{"formula": "MgHg₃SeTe₃", "sg": "R3m, No. 160", "case": "(112̄0) face, 4.5 Å film", "xc": "r²SCAN", "conduction band minimum below the vacuum level [eV]": 3.69}
{"formula": "FrRbMnF6", "sg": "F-43m", "case": "(110) surface, 12.5 Å film", "xc": "HSE06", "conduction band minimum below the vacuum level [eV]": 3.72}
{"formula": "In2AlNP2", "sg": "Imm2", "case": "(010) surface, 5.9 Å film", "xc": "HLE16", "conduction band minimum below the vacuum level [eV]": 5.10}
{"formula": "Ga₂GeS", "sg": "I4̄2d, No. 122", "case": "(110) face, 11.9 Å film", "xc": "HSE06", "conduction band minimum below the vacuum level [eV]": 3.75}
{"formula": "MgRuO₄", "sg": "P2/c, No. 13", "case": "(001) face, 10.1 Å film", "xc": "HSE06", "remark": "doubtful", "conduction band minimum below the vacuum level [eV]": 6.13}
{"formula": "molybdenum(IV) telluride", "sg": "P6₃mc, No. 186", "case": "2D form, 2 layers", "measured": "MoTe2 (P63/mmc): electron affinity 4.14 eV (film, 5.6 nm, UPS valence edge combined with the Tauc gap)", "xc": "LDA", "conduction band minimum below the vacuum level [eV]": 4.05}
{"formula": "FrNa2AsS4", "sg": "I-42m", "case": "(100) surface, 3.6 Å film", "xc": "r2SCAN+D3(BJ)", "conduction band minimum below the vacuum level [eV]": 3.05}
{"formula": "In2GaPSb2", "sg": "P3m1", "case": "(11-20) surface, 4.4 Å film", "xc": "HSE06", "conduction band minimum below the vacuum level [eV]": 3.49}
{"formula": "CdZn₄S₂Te₃", "sg": "R3m, No. 160", "case": "(112̄0) face, 4.2 Å film", "xc": "LDA", "conduction band minimum below the vacuum level [eV]": 3.60}
{"formula": "Tl₂Cu₂SnSe₄", "sg": "Fmm2, No. 42", "case": "(110) face, 16.0 Å film", "xc": "LDA", "remark": "doubtful: the cells may differ in a second way, such as a distortion that only some of them made, so their differences needn't come from the stated change", "conduction band minimum below the vacuum level [eV]": 4.73}
{"formula": "MgZn2Se2Te", "sg": "Cm", "case": "(010) surface, 6.2 Å film", "xc": "LDA", "conduction band minimum below the vacuum level [eV]": 3.87}
{"formula": "ordered Cs₀.₂Rb₀.₈Br", "sg": "I4/mmm, No. 139", "case": "(110) face, 6.9 Å film", "xc": "mBEEF", "conduction band minimum below the vacuum level [eV]": 1.26}
{"formula": "Cd₃Hg₂S₃Se₂", "sg": "C2, No. 5", "case": "(100) face, 18.8 Å film", "xc": "LDA", "conduction band minimum below the vacuum level [eV]": 5.51}
{"formula": "AlGeTe₃", "case": "2D form", "xc": "r2SCAN+D3(BJ)", "conduction band minimum below the vacuum level [eV]": 3.93}
{"formula": "LaO2", "sg": "Amm2", "case": "(010) surface, 7.4 Å film", "xc": "r²SCAN", "conduction band minimum below the vacuum level [eV]": 1.90}
{"formula": "ScSbSe3", "sg": "P21/m", "case": "sheet, 1 layer", "xc": "HISS", "conduction band minimum below the vacuum level [eV]": 4.36}
{"formula": "tin(IV) oxide", "sg": "Pnma, No. 62", "case": "(001) face, 11.3 Å film", "measured": "SnO2 (P42/mnm): electron affinity 4.8 eV", "xc": "HISS", "conduction band minimum below the vacuum level [eV]": 6.07}
{"formula": "Pb2HgO2Cl2", "sg": "C2/m", "case": "(010) surface, 9.7 Å film", "xc": "MS2", "conduction band minimum below the vacuum level [eV]": 3.11}
{"formula": "SnZnO₂", "sg": "P1̄, No. 2", "case": "(001) face, 13.3 Å film", "xc": "LDA", "conduction band minimum below the vacuum level [eV]": 4.15}
{"formula": "ZnBi₂F₁₂", "case": "2D form", "xc": "PBEsol", "conduction band minimum below the vacuum level [eV]": 8.04}
{"formula": "ordered Cd₀.₈Hg₀.₂Te", "sg": "I4̄m2, No. 119", "case": "(100) face, 4.6 Å film", "xc": "r²SCAN", "conduction band minimum below the vacuum level [eV]": 3.62}
{"formula": "HPbOI", "sg": "Pnma, No. 62", "case": "(010) face, 6.3 Å film", "xc": "PBEsol", "conduction band minimum below the vacuum level [eV]": 2.64}
{"formula": "Li3ClI2", "sg": "Imm2", "case": "(100) surface, 4.3 Å film", "xc": "HSE06", "conduction band minimum below the vacuum level [eV]": 1.72}
{"formula": "TiMnS₄", "sg": "P2/m, No. 10", "case": "2D form, 2 layers", "xc": "HSE06", "conduction band minimum below the vacuum level [eV]": 5.87}
{"formula": "AcZnPO", "sg": "P4/nmm, No. 129", "case": "(100) face, 18.3 Å film", "xc": "r2SCAN+D3(BJ)", "conduction band minimum below the vacuum level [eV]": 2.62}
{"formula": "InAl₂P₂As", "sg": "I4̄m2, No. 119", "case": "(100) face, 8.0 Å film", "xc": "HISS", "conduction band minimum below the vacuum level [eV]": 3.96}
{"formula": "nickel dichloride", "sg": "P6₃mc, No. 186", "case": "2D form, 2 layers", "xc": "HISS", "conduction band minimum below the vacuum level [eV]": 3.70}
{"formula": "lautite (CuAsS)", "case": "(110) face, 5.3 Å film", "xc": "HSE06", "conduction band minimum below the vacuum level [eV]": 4.86}
{"formula": "BaBePH", "sg": "P3m1, No. 156", "case": "(112̄0) face, 6.0 Å film", "xc": "vdW-DF3-opt1", "conduction band minimum below the vacuum level [eV]": 2.72}
{"formula": "Ag₂Al₂SSe₃", "sg": "C2, No. 5", "case": "(100) face, 10.8 Å film", "xc": "PBEsol", "conduction band minimum below the vacuum level [eV]": 4.61}
{"formula": "CaZnP", "sg": "C2/m, No. 12", "case": "(001) face, 12.5 Å film", "xc": "HSEsol", "conduction band minimum below the vacuum level [eV]": 1.91}
{"formula": "silicon monophosphide", "sg": "R3m, No. 160", "case": "2D form, 4 layers", "xc": "HSE12", "remark": "doubtful", "conduction band minimum below the vacuum level [eV]": 4.27}